Within r²SCAN+rVV10, C₇H₁₀OS₄Si (P1̄) is found to have a cell volume per atom of 11.9 Å³/atom. In experiments on it, the volume is 12.59 Å³/atom (296 K, diffraction).
Sc₃Hf₄Zr₂ (P1̄) was studied in r2SCAN, where its cell volume per atom equals 23.0 Å³/atom.
Within r2SCAN, Ba₂ScTaS₆ (P2₁/c) is found to have a cell volume per atom of 24.0 Å³/atom.
Within r²SCAN+U+rVV10, CuVCl₄ (P2/m) is found to have a cell volume per atom of 21.0 Å³/atom.